Simulation summary

1. rock-salt InN (space group No. 225), on the lattice of ZrN: PBEsol bulk modulus B 243 GPa [measured: InN (rock-salt, Fm-3m): bulk modulus 163 GPa (high-pressure phase, zero-pressure value, energy-dispersive XRD)]
2. L12 NbZn$_{3}$: PBEsol bulk modulus B 140 GPa
3. ordered Sn$_{0.5}$Si$_{0.5}$O$_{2}$ (space group No. 82), on the lattice of GeSiO4: MACE-MPA-0+D3(BJ) (machine-learned potential) bulk modulus B 24 GPa
4. FePd$_{6}$Au (space group No. 123): EAM (force field) bulk modulus B 189 GPa
5. ordered W$_{0.75}$Mo$_{0.25}$Se$_{2}$ (space group No. 187): rVV10 bulk modulus B 51 GPa
6. Sc$_{2}$GaN$_{3}$ (space group No. 139), on the lattice of Sc2AlN3: PBE bulk modulus B 226 GPa
7. MoP (space group P-6m2): MACE-MPA-0 (machine-learned potential) bulk modulus B 243 GPa [measured: bulk modulus 213 GPa (WC-type hexagonal, powder, 300 K, high-pressure synchrotron XRD)]
8. Nb (space group No. 229): PBE bulk modulus B 168 GPa [measured: bulk modulus 169 GPa (bcc)]
9. ordered Ga$_{0.5}$Al$_{0.5}$Bi (space group No. 115): PET-OMAD-S (machine-learned potential) bulk modulus B 42 GPa
10. Hf$_{3}$Co$_{3}$Ge$_{2}$Si (space group No. 174): MACE-MPA-0 (machine-learned potential) bulk modulus B 174 GPa
11. simple cubic Sb, started as Pm-3m: PBEsol bulk modulus B 63 GPa [measured: Sb (R-3m): bulk modulus 38.3 GPa (measurement temperature between 1 and 300 K)]
12. TlAlSb2 (space group P-4m2): vdW-DF-cx bulk modulus B 42 GPa